crystal & space group & case & functional & volume per atom [Å^3/atom] & observed \\
\hline
LaInSiO5 & C2/c & - & DFT-HSE06 & 13.2 & - \\
β-Ag$_2$CdI$_4$ & I$\bar{4}$, #82 & - & r2SCAN+rVV10 & 36.4 & - \\
LiTiSi$_2$O$_6$ pyroxene & - & - & DFT-r2SCAN & 10.6 & - \\
ScTc & Pm$\bar{3}$m, #221 & without spin polarization & DFT-r2SCAN & 16.9 & - \\
BaAuO$_2$Br & Ama2, #40 & - & r2SCAN+rVV10 & 21.6 & - \\
GdPdSn & Pnma, #62 & - & DFT-PBE & 22.9 & volume = 22.08 Å³/atom (diffraction) \\
CsTcO(OH)F$_2$ & Pbcm, #57 & - & DFT-r2SCAN & 14.2 & - \\
Be(BF4)F & P212121 & - & DFT-r2SCAN & 13.5 & - \\
NH$_2$Cl & Cmc2$_1$, #36 & - & r2SCAN+D4 & 12.0 & - \\
Nb$_2$NiOs$_5$ & Cmcm, #63 & - & DFT-r2SCAN & 14.5 & - \\
BaCuFeS$_3$ & C2/m, #12 & - & DFT-r2SCAN & 22.2 & - \\
CsHgCl & P6$_3$/mmc, #194 & - & DFT-r2SCAN & 36.9 & - \\